First-principles data

Q: What does PET-OMat-S (machine-learned potential) give for ZrTiW<sub>2</sub>C<sub>3</sub> [#8]?
A: The bulk modulus B is 232 GPa.

Experimentally, SiO2 (C2/m) has a volume of 18.43 Å³/atom (298 K, diffraction).
Task: estimate the r2SCAN+rVV10 result for SiO<sub>2</sub> (silica) [#12].
Answer: mean atomic volume 18.8 Å³/atom